DFT results

r2SCAN+rVV10 gives Cs5Sr2Bi3 (space group I4/mmm) (remark: doubtful: the gap is so narrow that the bands may be inverted) an effective mass of electrons of 0.16 m_e. PBE+D3(BJ) gives demicheleite-(Br) (bismuth sulfide bromide) (uniaxial strain ∥ [010]: +2.25%, transverse dimensions constant) an effective mass of electrons of 0.40 m_e. GGA-PBEsol gives defect chalcopyrite CdGa2Se4 (space group I-4) an effective mass of electrons of 0.13 m_e. When it is measured, the electron mass is 0.14 m_e (single crystal, 13 K, analysis of measured exciton spectra). GLLB-SC predicts that KH₂PO₃S (space group #8) ((010) plane strained biaxially by -0.5%) has an effective mass of electrons of 0.52 m_e. WC predicts that K2ClBr (space group C2/m) (+6.75% shear strain between [100] and [010]) has an effective mass of electrons of 0.41 m_e. vdW-DF-cx predicts that YSc₆InN₈ (space group #65) ((001) plane strained biaxially by +4.5%) (remark: doubtful: the gap is so narrow that the bands may be inverted) has an effective mass of electrons of 0.26 m_e. LDA predicts that Tl₃AsSe₂S (space group #8) ((001) plane strained biaxially by +2.25%) (remark: doubtful: the gap is so narrow that the bands may be inverted) has an effective mass of electrons of 0.26 m_e. GGA-PBEsol gives ordered InAl₀.₅Ga₀.₅Te₃ (space group #1) an effective mass of electrons of 0.15 m_e.